Computed values

Calculations on NbVC [P3m1] with WC yield a density of states within about 0.2 eV of the Fermi level of 0.589 states/eV per atom. With LDA, we obtain for α-tin(II) oxide [P4/nmm] a volume of 16.5 Å³/atom. In experiments on SnO (P4/nmm), the volume is 18.13 Å³/atom (296 K, diffraction). Calculations on TiWRh2 [P4/mmm] (+1.6% biaxial strain parallel to (001)) with LDA yield a density of states within about 0.2 eV of the Fermi level of 0.915 states/eV per atom and a mean Fermi velocity of 3.604 10⁵ m/s. With LDA, we obtain for a 2D sheet of WMoSe3Te (remark: doubtful) an electron affinity of 4.31 eV. Calculations on Pd2Ni6Ge7Si [Pm] with SevenNet-0 (machine-learned potential) yield a lowest optical phonon at the zone centre (negative if imaginary) of 38.16 cm⁻¹. Calculations on Ge3Si3N8 [P-6] (uniaxial [0001] strain of +0.5%) with HSE06@PBE yield a calculated band gap of 4.72 eV. With GGA-PBE, we obtain for TaSbO5 [I4mm] (remark: doubtful) a hole mass (harmonic mean over directions) of 1.499 m_e. Calculations on β-NaFeO2-type LISe (-3% biaxial strain parallel to (010)) with GGA-PBEsol yield a volume of 25.3 Å³/atom. With GGA-PBEsol, we obtain for LaBiAl2O6 [P-3m1] (remark: doubtful: it includes the strain energy of another functional's geometry) a formation energy of -2.52 eV/atom. With r2SCAN+D3(BJ), we obtain for Mo2SSe2Te [P21/m] (-1.2% biaxial strain in the (001) plane) a lattice constant a of 5.669 Å, a lattice constant b of 3.286 Å, a lattice constant c of 13.67 Å, a density of 6.654 g/cm³, a mean distance to the nearest neighbour of 2.485 Å and a shortest distance from Te to its first shell of neighbours of 2.707 Å. Calculations on hexagonal Pd2Ge [P-62m] (+3% biaxial strain in the (0001) plane) with GGA-PBE yield a volume of 15.7 Å³/atom. With MACE-MPA-0 (machine-learned potential), we obtain for CuPt-ordered Ga2AsSb (uniaxial [0001] strain of -1.5%) a volume of 26.6 Å³/atom. With GGA-PBE, we obtain for cotunnite-type CaH2 [Pnma] (-1.6% biaxial strain in the (010) plane) (remark: without LO-TO splitting) a highest zone-center phonon of 1142 cm-1. With rSCAN, we obtain for ZrTiN2 [R-3m] (remark: doubtful: it includes the strain energy of another functional's geometry) an energy relative to the P-6m2 structure of -93.40 meV/atom. With GGA-PBEsol, we obtain for Ni4Cd3Ge3 [P2/m] a volume of 15.3 Å³/atom. With PET-OMat-S (machine-learned potential), we obtain for Ti2MnCo [P4/mmm] a formation energy of -0.41 eV/atom. Calculations on AlB2-type NbB2 [P6/mmm] with optB88-vdW yield a volume of 9.4 Å³/atom. With GGA-PBEsol, we obtain for CaGa2 [P63/mmc] (+1% biaxial strain parallel to (0001)) a lowest optical phonon at the zone centre (negative if imaginary) of 108.3 cm⁻¹. With GGA-PBEsol, we obtain for B5P3As2 [R3m] (+3% equibiaxial strain in (0001), other strain components zero) a hole mass (harmonic mean over directions) of 0.266 m_e, an energy relative to the unstrained cell of 27.41 meV/atom and a mean in-plane stress, positive in tension of 11.14 GPa. With r²SCAN, we obtain for orthorhombic barium titanium oxide (remark: doubtful: it includes the strain energy of another functional's geometry) a formation energy of -3.37 eV/atom. Experiment gives BaTiO3 (P4mm) a formation enthalpy of -1660 kJ/mol (298 K, Barin's thermochemical tables). Calculations on PbAl2HfO6 [P4/mmm] (external pressure of 4 GPa) with GGA-PBEsol (remark: doubtful) yield a hole mass (harmonic mean over directions) of 0.455 m_e. With SevenNet-l3i5 (machine-learned potential), we obtain for antiperovskite Lu3InN a lowest optical phonon at the zone centre (negative if imaginary) of 80.00 cm⁻¹. Calculations on 14H-SiC [P3m1] (+1% biaxial strain in the (10-10) plane) with GFN1-xTB (tight binding) yield a calculated band gap of 2.10 eV. In the lab, unstrained SiC (4H, P63mc) shows a band gap of 3.2 eV (indirect). Calculations on Ta3IrSi4 [Pm] with MACE-MPA-0 (machine-learned potential) (remark: doubtful: it relaxed to a cell whose proportions differ from the given one's by over 8%) yield a formation energy of -0.37 eV/atom.